Hf3Si3N8 (C2) was studied in DFT (PBEsol), where its mean atomic volume equals 11.5 A^3/atom.
ordered CoGe$_{0.25}$Si$_{0.75}$ (R3) (biaxial ε$_∥$ = -1%, (10$\bar{1}$0) plane) was studied in DFT (PBEsol), where its mean atomic volume equals 10.8 A^3/atom.
ZrTaSiGe (Pmn21) (on the lattice of TiTaSiGe) was studied in DFT (PBE), where its calculated band gap equals 0.00 eV.
Within HSE06 hybrid DFT, KLaTi2O6 (P4/mmm) (remark: doubtful: it includes the strain energy of another functional's geometry) is found to have an E − E(Pmm2 ordering) of 21.55 meV per atom.
Within r2SCAN meta-GGA, α-SnCsI$_3$ (biaxial ε$_∥$ = -1.6%, (111) plane) is found to have a calculated minimum direct band gap of 0.228 eV.
Within DFT (PBE), Zr$_3$HfCN$_3$ (R3m) (biaxial ε$_∥$ = +2.4%, (0001) plane) is found to have a strain along the (0001) plane normal of -1.656 %.
Within DFT (PBEsol), LiGaO2 (P41212) is found to have a calculated band gap of 3.27 eV. In experiments on LiGaO2 (Pna21), the band gap is 5.6 eV (powder, optical band gap).
Within DFT (PBE), Zr$_2$HfSiO$_8$ (P$\bar{4}$2m) (under an applied pressure of 7.5 GPa) is found to have a calculated minimum direct band gap of 4.092 eV.
Within MACE-MPA-0 (machine-learned potential), BiCdFeSr (I4/mmm) is found to have a mean atomic volume of 27.1 A^3/atom.
Within GW (G0W0@PBE), ordered Sc$_{0.5}$Ga$_{0.5}$N (R$\bar{3}$m) (biaxial ε$_∥$ = -0.5%, (10$\bar{1}$0) plane) is found to have a calculated band gap of 2.59 eV.
KRbSn2O3 (R-3m) (+0.8% biaxial strain in the (0001) plane) was studied in DFT-LDA, where its calculated minimum direct band gap equals 0.864 eV.
Within DFT (PBE), SnNiCuIn (Pmn2$_1$) (lattice parameters set to AgCuNiSn values) is found to have an average distance from each atom to its closest neighbor of 2.649 Å and a mean bond length between the In site and its 12 nearest neighbours of 2.823 Å.